Calculated properties

MgAg2F8 (#97) | PET-MAD-S 1.6 (machine-learned potential) (remark: without LO-TO splitting) | ω_max(Γ): 561 cm-1
MgBi2O4 (C2/m), at 3 GPa | LAK | harmonic mean of the directional hole effective masses: 0.928 m_0
CoNi5S8 (#216) | DFT-LDA | N(E) within ~0.4 eV of EF: 0.595 states/eV per atom
ScHfIrCo (F-43m) | GGA-PBEsol | enthalpy of formation: -0.72 eV/atom
Be2Zn3S4Te (#160) | r²SCAN | calculated energy gap: 1.89 eV
MgYRh2Sn2 (#164) | GGA-PBEsol | enthalpy of formation: -0.69 eV/atom
InAl5As4P2 (P3m1) | PET-OMAD-S (machine-learned potential) | bulk modulus: 70 GPa
Mg2SiSe4 (#227) | GGA-PBEsol | Hill shear modulus: 29.60 GPa | isotropic Young's modulus in the Voigt–Reuss–Hill (VRH) scheme: 76.99 GPa | elastic modulus C11: 94.52 GPa | elastic modulus C12: 49.32 GPa | elastic modulus C44: 35.45 GPa | VRH Poisson's ratio: 0.301
C22H12S4 (P-1), at 3 GPa | DFT-LDA | calculated energy gap: 1.33 eV
pyrochlore Lu2V2O7, under an applied pressure of 4 GPa | r²SCAN | spin polarization near the Fermi level: 99.97 % | largest atomic spin magnetic moment: 1.007 μ_B; vs expt.: Lu2V2O7 (Fd-3m) at ambient pressure: ordered moment = 0.95 μB (powder, for V, 5 K, SQUID saturation moment per V)
AuAlBrI3 (#1) | PET-OMat-S+D3(BJ) (machine-learned potential) (remark: without LO-TO splitting) | ω_max(Γ): 389 cm-1
YZrCo2 (P4/mmm) | r²SCAN | bulk modulus: 104 GPa